Computed values

[RPBE] tetragonal Lu4 Pd3 (I4/mmm, tetragonal), compare: mixture: V_0 (RPBE) = 22.76 Å³/atom, E_form (GGA-RPBE) = -0.753 eV/atom
[RPBE] monoclinic sodium lanthanum titanate (P2_1/m, monoclinic), compare: structure: V_0 (RPBE) = 12.95 Å³/atom, E_form (GGA-RPBE) = -2.837 eV/atom
[RPBE] orthorhombic Be1 O4 U1 (Cmcm, orthorhombic), compare: mixture: V_0 (RPBE) = 13.27 Å³/atom, E_form (GGA-RPBE) = -2.737 eV/atom
[RPBE] L21 Ni2ZrSn, compare: mixture: V_0 (RPBE) = 16.12 Å³/atom, E_form (GGA-RPBE) = -0.474 eV/atom; vs experiment: volume = 15.38 Å³/atom (diffraction)
[RPBE] orthorhombic Mo1 Na1 O6 P1 (Fddd, orthorhombic), compare: structure: V_0 (RPBE) = 15.66 Å³/atom, E_form (GGA-RPBE) = -1.966 eV/atom; vs experiment: Mo1 Na1 O6 P1 (P21/c): volume = 12.76 Å³/atom (diffraction)
[RPBE] trigonal As1 In1 O6 Ti1 (P312, trigonal), compare: mixture: V_0 (RPBE) = 11.56 Å³/atom, E_form (GGA-RPBE) = -1.701 eV/atom
[RPBE] orthorhombic Ba1 In2 Te4 (Cccm, orthorhombic), compare: elements: V_0 (RPBE) = 42.23 Å³/atom, E_form (GGA-RPBE) = -0.810 eV/atom